Q: What does v2-sregTM give for Nb₂WCo₅Ni₄ [Pmm2]?
A: The magnetic moment per atom is 0.06 μB/atom.

Q: What does SevenNet-l3i5 (machine-learned potential) give for NbTi₂O₆ [P312]?
A: The K_0 is 192 GPa.

Q: What does rVV10 give for C₄H₁₂Br₄FeAs [F4̄3m] (at 3 GPa)?
A: The V/N is 12.6 Å^3/atom.

Q: What does OFR2 give for Co₃NiCu₂ [Amm2]?
A: The magnetic moment per atom is 0.97 μB/atom.

Task: estimate the v2-sregTM result for EuNi₅ [P6/mmm].
Answer: DOS within ~0.2 eV of E_F 2.162 states/eV per atom, spin polarisation in the vicinity of the Fermi level 41.88 % and highest spin magnetic moment among all atomic sites 6.245 μB

Q: What does rev-vdW-DF2 give for HfSTe [R3̄m]?
A: The ρ is 7.128 g/cc, the ⟨d_NN⟩ is 2.655 Å, the lattice parameter a is 3.768 Å, the c-axis lattice parameter is 38.45 Å and the mean Hf-site bond distance (CN = 3) is 2.536 Å.

Q: What does r2SCAN+D3(BJ) give for C₂H₆Hg [P2₁/c] (at 1 GPa)?
A: The m_e* is 0.81 m_0.

Task: estimate the OFR2 result for NbRe₃Se₆Te₂ [P3m1].
Answer: calculated energy gap 0.00 eV

Q: What does HSE06 hybrid DFT give for Ru₂PtMn [Pmmm]?
A: The calculated energy gap is 0.00 eV.

Task: estimate the DFT (PBEsol) result for indium monobromide [Cmcm] ((010) in-plane biaxial strain of -3%) (remark: without LO-TO splitting).
Answer: top zone-centre optical mode 95 cm^-1

Task: estimate the r2SCAN meta-GGA result for AuGa₄Sb [R3̄m].
Answer: ρ 7.560 g/cc, ⟨d_NN⟩ 2.667 Å, lattice parameter a 4.347 Å, c-axis lattice parameter 24.06 Å and average distance from the Ga site to its first coordination shell 2.836 Å

Task: estimate the r2SCAN+rVV10 result for MoTi₃S₄Se₄ [P3m1].
Answer: V/N 20.6 Å^3/atom

Task: estimate the HSE06 hybrid DFT result for BiTaS₄ [Pnna].
Answer: calculated energy gap 0.60 eV

Task: estimate the r2SCAN meta-GGA result for Be₂SnPbSb₄ [I4̄].
Answer: V/N 28.8 Å^3/atom

Q: What does r2SCAN meta-GGA give for copper cadmium germanium sulfide [Ama2]?
A: The calculated energy gap is 0.00 eV.
When Cu2CdGeS4 (orthorhombic wurtzite-like, Pmn21) is measured, the band gap is 2.05 eV (quoted from earlier experiment).

Task: estimate the PET-OMat-S (machine-learned potential) result for Cs₃RbSn₄Bi₄ [Cm].
Answer: E_form -0.28 eV per atom

Q: What does r2SCAN+rVV10 give for Hg₄ZnS₄Se [R3m] (remark: doubtful: it includes the strain energy of another functional's geometry)?
A: The E_form is -0.35 eV per atom.

Q: What does PBEsol+D3(BJ) give for BeMg4Se5 [I-4]?
A: The E_form is -1.07 eV per atom.

Task: estimate the rVV10 result for Nb₂Se [P4/nmm] ((001) in-plane biaxial strain of +2%).
Answer: DOS within ~0.2 eV of E_F 0.635 states/eV per atom, ΔE vs. the undeformed cell 14.23 meV atom⁻¹ and half-trace of the in-plane stress tensor (compression negative) 5.694 GPa

Q: What does MACE-MPA-0 (machine-learned potential) give for Ba2SrAlO [P4/mmm] (remark: without LO-TO splitting)?
A: The top zone-centre optical mode is 205 cm^-1.

Task: estimate the rev-vdW-DF2 result for In₂TiSe₃ [P2₁/m].
Answer: V/N 24.9 Å^3/atom

Q: What does HSE06 hybrid DFT give for Sr2TaNO3 [Immm] (+3% biaxial strain in the (001) plane)?
A: The distance from nitrogen to the furthest atom in its first coordination sphere is 2.087 Å and the perpendicular strain ε_⊥ along the (001) normal is -1.745 %.

Q: What does WC give for Ba2CaS3 [P-3m1]?
A: The K_0 is 50 GPa.

Task: estimate the DFT (PBEsol) result for an ultrathin sheet of NbPtSe₂Te₂ (remark: doubtful).
Answer: E_vac − E_F 4.42 eV